## Nb2MoWS8, sheet
GGA-PBE results
calculated bandgap: 0.00 eV

## zinc-blende CdS (F-43m), +2% uniaxial strain along [001], other dimensions held
r²SCAN results
energy difference ΔE with respect to the unstrained lattice: 1.878 meV atom⁻¹
uniaxial stress σ (positive in tension): 1.450 GPa

## Rb₂Y₂S₃O (Pm, monoclinic)
r²SCAN results
volumetric mass density: 3.786 g/cm3
mean nearest-neighbour distance: 2.684 Å
a: 6.777 Å
cell parameter along the b axis: 3.907 Å
c: 7.979 Å
lattice angle β of the conventional cell: 106.9 degrees

## SrCu2O3 (Cmmm), -2.4% biaxial strain in the (010) plane
r²SCAN results
a: 3.838 Å
cell parameter along the b axis: 11.69 Å
c: 3.430 Å
volumetric mass density: 5.668 g/cm3
mean nearest-neighbour distance: 2.027 Å
shortest bond length from Sr to its first coordination sphere: 2.574 Å
lab value: SrCu2O3 (Cmmm): a = 3.93 Å (290 K, powder X-ray diffraction, on the paper's own axes)

## silver (Ag) (Fm3̄m, cubic)
GFN1-xTB (tight binding) results
V/N: 18.9 Å^3/atom
lab value: volume = 17.06 Å³/atom (diffraction)

## Al₂GaP₃ (Cc, monoclinic), -1.5% biaxial strain in the (001) plane
GGA-PBEsol results
a: 6.588 Å
cell parameter along the b axis: 11.41 Å
c: 6.726 Å
volumetric mass density: 3.011 g/cm3
mean nearest-neighbour distance: 2.340 Å
shortest bond length from P to its first coordination sphere: 2.337 Å

## La₃TiO₆ (Pm, monoclinic)
MACE-MPA-0 (machine-learned potential) results
remark: without LO-TO splitting
maximum zone-center phonon frequency (no LO-TO splitting): 452 1/cm

## AlTiCN (R3m, rhombohedral)
PET-MAD-S 1.6 (machine-learned potential) results
remark: without LO-TO splitting
maximum zone-center phonon frequency (no LO-TO splitting): 806 1/cm

## Ga₆P₂As₃Sb (Cm, monoclinic), +6.75% shear strain between [100] and [010]
GFN1-xTB (tight binding) results
energy difference ΔE with respect to the unstrained lattice: 8.936 meV atom⁻¹
tangential stress: 1.745 GPa

## calcium selenide (CaSe) (Fm3̄m, cubic)
GGA-PBEsol results
V/N: 25.4 Å^3/atom

## Ti₂CO₂ (I4̄m2, tetragonal)
MACE-MPA-0+D3(BJ) (machine-learned potential) results
remark: doubtful: it relaxed to a cell whose proportions differ from the given one's by over 8%
E_f: -1.87 eV atom⁻¹

## B2 ruthenium aluminide, +2% biaxial strain in the (111) plane
CHGNet 0.3.0 (machine-learned potential) results
lowest ω_opt(Γ) (< 0 if imaginary): 118.5 1/cm

## NaH₂As₃O₉ (P1̄, triclinic)
r2SCAN+rVV10 results
electron effective mass: 0.51 m₀

## Ga6P5As (Cm)
HSEsol results
calculated bandgap: 2.09 eV

## SnSi3C2Ge2 (Pmm2)
r²SCAN results
density of states N(E) averaged over approximately E_F ± 0.2 eV: 0.205 states/eV per atom

## Pt10AuAlP2 (Pmmm), +2.25% biaxial strain in the (001) plane
GGA-PBE results
energy difference ΔE with respect to the unstrained lattice: 8.042 meV atom⁻¹
mean in-plane stress (negative in compression): 3.312 GPa